r²SCAN run on orthorhombic IrCuAl₂ [Cmme, #67] finished: volume per atom = 13.3 Å^3/atom
r²SCAN run on orthorhombic silicon diphosphide [Pbam, #55] finished: volume per atom = 22.0 Å^3/atom; vs experiment: SiP2 (Pa-3): volume = 15.36 Å³/atom (diffraction)
r²SCAN run on cubic LiTcO₃ [Pm3̄m, #221] finished: volume per atom = 11.1 Å^3/atom
r²SCAN+rVV10 run on Nb3V4Pd [Im-3m] finished: volume per atom = 15.2 Å^3/atom
r²SCAN+rVV10 run on orthorhombic ZrTiSe₄ [Imma, #74] finished: volume per atom = 24.1 Å^3/atom; vs experiment: ZrTiSe4 (P2/m): volume = 23.13 Å³/atom (diffraction)
r²SCAN+rVV10 run on cubic Cs₂LiAlCl₆ [Fm3̄m, #225] finished: volume per atom = 24.9 Å^3/atom
r²SCAN+rVV10 run on orthorhombic Ba₃SnN [Pnma, #62] finished: volume per atom = 33.4 Å^3/atom
r²SCAN run on orthorhombic Ti₂Nb₄ReBi [Pmmm, #47] finished: volume per atom = 17.9 Å^3/atom
PBE run on TaMoRu4B4 [P1] finished: volume per atom = 11.2 Å^3/atom
PBE run on trigonal BiCuTe₂ [P3m1, #156] finished: volume per atom = 30.2 Å^3/atom
r²SCAN run on tetragonal Ba₂Y₆Mg₇ [I4/mmm, #139] finished: volume per atom = 31.4 Å^3/atom
r²SCAN run on Pt2Au3Al10 [Immm] finished: volume per atom = 17.8 Å^3/atom
r²SCAN+rVV10 run on trigonal Hf₂B₃Cl [P3̄m1, #164] finished: volume per atom = 12.4 Å^3/atom
r²SCAN+rVV10 run on orthorhombic Bi₂S₂IBr [Pmm2, #25] finished: volume per atom = 32.7 Å^3/atom
r²SCAN run on Nb2RuH2 [I4/mmm] finished: volume per atom = 10.6 Å^3/atom
r²SCAN+rVV10 run on tetragonal lithium metaborate [I4̄2d, #122] finished: volume per atom = 7.1 Å^3/atom; vs experiment: LiBO2 (P21/c): volume = 9.26 Å³/atom (diffraction)
r²SCAN run on rhombohedral BaZr₂SnO₆ [R3m, #160] finished: volume per atom = 14.9 Å^3/atom
r²SCAN run on rhombohedral Mg₂PbXe [R3̄m, #166] finished: volume per atom = 44.7 Å^3/atom
r²SCAN+D4 run on tetragonal germanium(IV) sulfide [P4₂/nmc, #137] finished: volume per atom = 22.4 Å^3/atom; vs experiment: GeS2 (I-42d): volume = 22.88 Å³/atom (diffraction)
r²SCAN+rVV10 run on rutile-type zirconium dioxide finished: volume per atom = 12.8 Å^3/atom; vs experiment: ZrO2 (P21/c): volume = 11.70 Å³/atom (diffraction)
r²SCAN run on hexagonal TlInBi [P6₃/mmc, #194] finished: volume per atom = 30.1 Å^3/atom
r²SCAN run on cubic Li₁₅Cu₈Si₈ [F4̄3m, #216] finished: volume per atom = 12.4 Å^3/atom
r²SCAN run on Ir2Al2Ge [P-3m1] finished: volume per atom = 15.6 Å^3/atom
r²SCAN run on LiCu3O2 [Ibam] finished: volume per atom = 10.9 Å^3/atom